First-principles data

trigonal Zr$_{3}$PtS$_{8}$ (P$\bar{3}$m1, trigonal)
functional: GLLB-SC
calculated band gap: 1.6 eV

hexagonal Hf$_{2}$N$_{2}$Se (P6$_{3}$/mmc, hexagonal), under biaxial strain of +1.6% in the (0001) plane, other dimensions fixed
functional: mBJ
calculated band gap: 1.5 eV

triclinic C$_{6}$H$_{7}$BrO$_{3}$ (P1, triclinic)
functional: HSE06+D3
calculated band gap: 6.2 eV

In2TaNbO8 (P2)
functional: HSE06@PBE
calculated band gap: 5.3 eV

monoclinic GaVO$_{4}$ (C2/m, monoclinic), at the lattice parameters of GaNbO$_{4}$
functional: r²SCAN
calculated band gap: 2.4 eV

monoclinic Mn$_{16}$GaGe (C2/m, monoclinic)
functional: r²SCAN+rVV10
calculated band gap: 0.0 eV

Rh2CoPb (I4/mmm)
functional: AM05
calculated band gap: 0.0 eV

orthorhombic CsRb$_{2}$CdF$_{5}$ (Immm, orthorhombic), under biaxial strain of -2.25% in the (100) plane, other dimensions fixed
functional: GLLB-SC
calculated band gap: 8.2 eV

KMg4PAs2 (P4/mmm), at 1 GPa
functional: QSGW
calculated band gap: 2.0 eV

velikite (Cu$_{2}$HgSnS$_{4}$), P = 8 GPa
functional: HSE06
calculated band gap: 0.9 eV
measured: Cu2HgSnS4 (I-42m) at ambient pressure: band gap = 0.9 eV (powder, diffuse reflectance)

tetragonal Ce$_{2}$Pt$_{4}$ZnSn$_{3}$ (P$\bar{4}$m2, tetragonal)
functional: r²SCAN
calculated band gap: 0.0 eV

trigonal Ti$_{2}$SnPtS$_{8}$ (P3m1, trigonal)
functional: HLE16
calculated band gap: 0.3 eV

rhombohedral Ca$_{2}$ZnSeO$_{6}$ (R$\bar{3}$, rhombohedral)
functional: DD-RSH-CAM
calculated band gap: 4.3 eV

hexagonal TlGaSeTe (P$\bar{6}$m2, hexagonal)
functional: B3LYP
calculated band gap: 0.4 eV

tetragonal Fe$_{3}$InCd$_{2}$ (P4/mmm, tetragonal)
functional: LDA
calculated band gap: 0.0 eV

Cd5SSeTe3 (Cm, monoclinic), under biaxial strain of +3% in the (001) plane
functional: BEEF-vdW
calculated band gap: 0.5 eV